First-principles data

r2SCAN predicts that orthorhombic KNa2AuSe2 [Pnnm, no. 58] has a computed minimum direct energy gap of 2.951 eV.
r2SCAN predicts that rhombohedral Ga7P5As2 [R3m, no. 160] has a lowest optical-branch frequency at the BZ center (negative for an imaginary mode) of 42.85 1/cm, an average ε_∞ of 9.901 and a directionally averaged long-wavelength refractive index of 3.147.
r2SCAN predicts that hexagonal Mg3AuAl3Si2 [P-62m, no. 189] has a mean atomic volume of 17.5 Å³/atom.
r2SCAN+D3(BJ) predicts that rhombohedral Hf3S3Se2Te [R3, no. 146] has a formation energy per atom of -1.62 eV atom⁻¹.
r2SCAN gives tetragonal Sr2GeO4 (strontium orthogermanate) [I4/mmm, no. 139] a formation energy per atom of -2.71 eV atom⁻¹.
AM05 gives Hg3Se2Te [Imm2] (remark: without LO-TO splitting) a highest Γ-point phonon frequency of 169 1/cm.
Measurements on MgNb2O6 (Pbcn) find an optical gap of 4.2 eV (single crystal, 15 K, optical absorption edge). r2SCAN predicts that orthorhombic MgNb2O6 (magnesium niobate) [Amm2, no. 38] has a computed bandgap energy of 3.89 eV.
HSE06+D3(BJ) predicts that laitakarite (Bi4Se2S) (at 4.5 gigapascals) has a computed bandgap energy of 0.00 eV.